Compound, Space group, Functional, Remark, Formation energy [eV/atom], observed
Zn2In2O5, R3m, PBEsol+D3, -, -1.6, -
tetragonal TaV2W3, #123, DFT (r2SCAN), -, -0.1, -
Ba5S4Te, Immm, hybrid DFT (HSE06), -, -2.2, -
Sb3As5Se12, Pm, r2SCAN+rVV10, doubtful: it includes the strain energy of another functional's geometry, -0.2, -
orthorhombic ordered Ga0.75Al0.25P0.5Sb0.5, #25, rev-vdW-DF2, -, -0.2, -
tetragonal AuCu, #141, DFT-PBEsol, -, 0.0, AuCu (P4/mmm): formation enthalpy -0.093 eV/atom (320 K)
trigonal Ti2AgCu3, #156, DFT-PBEsol, -, 0.1, -
cubic ordered FeCo2In0.75Ga0.25, #221, PET-OMat-S (machine-learned potential), -, 0.0, -
orthorhombic UBN, #63, r2SCAN+SOC, doubtful: it includes the strain energy of another functional's geometry, -1.2, -
Ta5Nb4Pd, P4/mmm, r2SCAN+SOC, -, -0.1, -
triclinic Co4Rh2Ni5, #1, DFT-PBEsol, -, 0.0, -
tetragonal Ta5Mn4Fe, #123, PET-OMat-S (machine-learned potential), -, -0.3, -
SrAu2Ga, P63/mmc, MS-PBEl, doubtful: it includes the strain energy of another functional's geometry, -0.6, -
monoclinic Ba3Sr3ZrO8, #12, rSCAN, doubtful: it includes the strain energy of another functional's geometry, -3.1, -
monoclinic ordered Cs0.4Na0.4Li0.2Br, #12, DFT-PBEsol, -, -1.7, -
monoclinic ordered Ba1.5Sr0.5MgSi2O7, #8, hybrid DFT (HSE06), -, -3.1, -